First-principles data

crystal & symmetry & system & method & remark & result & observed \\
\hline
nickel monosilicide & #59 & +3.6% biaxial strain in the (010) plane, other dimensions held & LDA & - & density of states within about 0.2 eV of the Fermi level 0.305 states/eV per atom; mean Fermi velocity 5.720 10⁵ m/s; energy relative to the unstrained cell 37.88 meV/atom; mean in-plane stress, positive in tension 13.80 GPa & - \\
I2O5 & P21/c & +3% biaxial strain in the (010) plane, other dimensions held & r²SCAN & - & hole mass (harmonic mean over directions) 2.498 m_e; energy relative to the unstrained cell 4.904 meV/atom; mean in-plane stress, positive in tension 1.510 GPa & - \\
Cd4Zn2SSe5 & P3m1 & -1.5% biaxial strain in the (0001) plane, other dimensions held & LAK & - & hole mass (harmonic mean over directions) 0.438 m_e & - \\
AlB2-type tantalum diboride & - & +0.75% biaxial strain in the (0001) plane & LDA & - & volume 8.9 Å³ per atom & unstrained TaB2 (P6/mmm): volume = 8.98 Å³/atom (diffraction) \\
Sn$_{6}$C$_{5}$Ge & #156 & - & rev-vdW-DF2 & - & volume 18.0 Å³ per atom & - \\
CuIn$_{2}$ & #123 & at 20 GPa & GGA-PBEsol & doubtful & mean Fermi velocity 11.55 10⁵ m/s & - \\
Mo$_{2}$W$_{2}$TaC$_{5}$ & #156 & +1.5% shear strain between [0001] and [1-100] & PET-OMAD-S (machine-learned potential) & - & energy relative to the unstrained cell 1.544 meV/atom; shear stress 3.141 GPa & - \\
yttrium oxide iodide & #129 & on the lattice of LaOI & r2SCAN+rVV10 & - & calculated smallest direct gap 3.756 eV & - \\
Ni$_{4}$NdCsAs$_{4}$ & #12 & - & GGA-PBEsol & - & mean distance from the Nd site to its 8 nearest neighbours 3.226 Å & - \\
w-aluminium nitride & - & - & PBEsol+D3 & - & volume 10.4 Å³ per atom & volume = 10.43 Å³/atom (diffraction) \\
L11 CuNi & #166 & - & GGA-PBEsol & - & mean Fermi velocity 3.524 10⁵ m/s & - \\
tin ditelluride & #227 & +3% biaxial strain in the (001) plane, other dimensions held & PBE+D3(BJ) & - & density of states within about 0.4 eV of the Fermi level 0.641 states/eV per atom; mean in-plane stress, positive in tension 1.450 GPa & - \\
ordered AgInSe$_{0.5}$Te$_{1.5}$ & #5 & - & PET-MAD-S 1.6+D3(BJ) (machine-learned potential) & - & formation energy -0.38 eV per atom & - \\
TlI & - & sheet, +1% biaxial strain in its plane & GGA-PBE & - & electron affinity 2.63 eV & - \\
galena (lead sulphide) & - & - & WC & - & calculated band gap 0.18 eV & band gap = 0.42 eV (NaCl type) \\
ordered Zr$_{0.5}$Ti$_{0.5}$SnS$_{4}$ & - & sheet, +0.75% biaxial strain in its plane & HSEsol & - & calculated band gap 1.64 eV & - \\